Computed values

Within PET-OMat-S (machine-learned potential), Be3SnS2Te2 [P3m1] (pressurized to 6 GPa) is found to have a volume per atom of 19.0 Å³/atom.

Within HSE06 hybrid DFT, BeCdSi2As4 [I-4] (-2.25% uniaxial strain along [001]) is found to have a volume per atom of 21.2 Å³/atom.

Measurements on GeHfO4 (I41/a) find a volume of 10.34 Å³/atom (diffraction). Within r2SCAN meta-GGA, GeHfO4 [Cmmm] is found to have a volume per atom of 10.9 Å³/atom.

Within PET-OMAD-S (machine-learned potential), Li3SbS4 [P-43m] is found to have a volume per atom of 21.2 Å³/atom.

Within DFT-LDA, TaZrC [P3m1] is found to have a volume per atom of 14.6 Å³/atom.

PtSnSeS2 [C2/m] (-0.75% biaxial strain parallel to (010)) was studied in r2SCAN+rVV10, where its volume per atom equals 24.3 Å³/atom.

Within HSE06 hybrid DFT, In4AlP3Sb2 [Imm2] (pressurized to 6 GPa) is found to have a volume per atom of 25.8 Å³/atom.

Within HSE06 hybrid DFT, ZrTiSi [P-62m] is found to have a volume per atom of 17.4 Å³/atom.

Ag2ScPd2 [C2/m] was studied in r2SCAN meta-GGA, where its volume per atom equals 16.7 Å³/atom.

Within DFT (PBEsol), YNiO3 [R-3c] is found to have a volume per atom of 10.2 Å³/atom.

Ta2Au [Fmmm] was studied in DFT-LDA, where its volume per atom equals 16.9 Å³/atom.

When unstrained AgGaSe2 (I-42d) is measured, the volume is 24.26 Å³/atom (diffraction). Within DFT (PBEsol), AgGaSe2 [P-4m2] (uniaxial strain ∥ [110]: +2.4%) is found to have a volume per atom of 24.4 Å³/atom.

AgNaSn2I6 [R3] was studied in WC, where its volume per atom equals 36.8 Å³/atom.

Within MS-B86bl, WGe2 [I4/mmm] is found to have a volume per atom of 15.0 Å³/atom.

In experiments on Au3In (Pmmn), the volume is 17.98 Å³/atom (diffraction). Au3In [Pm-3m] was studied in HSE06 hybrid DFT, where its volume per atom equals 18.4 Å³/atom.

Within r2SCAN meta-GGA, Zr2CrAu [Fm-3m] (remark: doubtful: a missing or small moment may come from starting with too little spin, or none) is found to have a volume per atom of 18.3 Å³/atom.